DFT results

formula, space group, system, functional, remark, result, experimental value
In2MgSiP4, "Pc, no. 7", (210) slab, r2SCAN+rVV10, -, surface energy γ 0.82 J/m^2, -
PNF2, Cmc21, -, "HSE06, on the structure from r2SCAN+rVV10", -, ε∞ (HSE06) 2.25, -
BiSr2I, "C2/c, no. 15", -, r2SCAN+rVV10, -, net spin moment 0.00 Bohr magnetons per atom, -
NdCsS2, "P6_3/mmc, no. 194", -, r2SCAN, -, average volume per atom 31.4 Å³ per atom, -
Y3Ba4F17, "R-3, no. 148", -, r2SCAN, -, bulk modulus K 85 GPa, -
ZnO, "F-43m, no. 216", -, HSE06, -, average volume per atom 11.9 Å³ per atom, "ZnO (P63mc): volume 11.90 Å³/atom (293 K, diffraction)"
CaMnGeO4, Pnma, -, r2SCAN, -, calculated Eg^dir 1.88 eV, -
Mg3Ag2Li3Na4Te8, "P1, no. 1", -, r2SCAN, -, net spin moment 0.00 Bohr magnetons per atom, -
LiP3, "I2_12_12_1, no. 24", -, r2SCAN+rVV10, -, ρ 2.05 g/cm^3; energy relative to competing phases 135 meV atom⁻¹; cohesion energy 3.29 eV atom⁻¹, -
CdMgCa3O5, "Cm, no. 8", -, HSE06, -, calculated Eg 4.31 eV, -
PaTe3, "P2_1/m, no. 11", -, r2SCAN+rVV10, -, average volume per atom 32.5 Å³ per atom, -
GaAl4As5, Cmc21, -, r2SCAN+rVV10, -, shear modulus 44 GPa, -
LaSiC6, "P-1, no. 2", -, r2SCAN+D4, -, calculated Eg 0.00 eV, -
RbV4O10, P21/m, -, r2SCAN, the magnetic order is undecided, net spin moment 0.07 Bohr magnetons per atom, -
NiTa, "P4/nmm, no. 129", compare: mixture, PBEsol against the same mixture relaxed again, -, ΔE vs. competing-phase mixture (PBEsol) 50 meV atom⁻¹, -
ZnRb2I4, "P2_1/m, no. 11", -, r2SCAN, -, ρ 3.95 g/cm^3; energy relative to competing phases -28 meV atom⁻¹; cohesion energy 2.46 eV atom⁻¹, -
BiB3O6, Pca21, -, r2SCAN, -, net spin moment 0.00 Bohr magnetons per atom, -
SnBe4SrO7, "P6_3mc, no. 186", -, r2SCAN+rVV10, -, lowest optical phonon frequency at Γ 113 1/cm; maximum zone-center phonon frequency with LO-TO splitting 972 1/cm, -
HgAl2O4, Fd-3m, -, r2SCAN+rVV10, -, electron effective mass for density of states calculations 0.26 m₀; density of states effective mass of holes mdh 5.42 m₀; smallest vertical gap to the next band up among states near the conduction band edge 2.97 eV; minimum directional electron effective mass 0.27 m₀; m*e along the heaviest axis 0.27 m₀; energy separation between the CBM and the opposite-spin conduction band edge 0.00 eV, -
Fe3Pt5Si, P4/mmm, -, r2SCAN, -, bulk modulus K 218 GPa, -
Ni2SiAs, "P2_1/c, no. 14", -, r2SCAN, -, average volume per atom 13.2 Å³ per atom, -
V4Ga2C3, P63/mmc, -, r2SCAN, -, bulk modulus K 205 GPa, -
β-NaFeO2-type CdGeN2, -, -, HSE06, -, calculated Eg 2.28 eV, -
Be3PbO4, "P-62c, no. 190", -, HSE06, -, net spin moment 0.00 Bohr magnetons per atom, -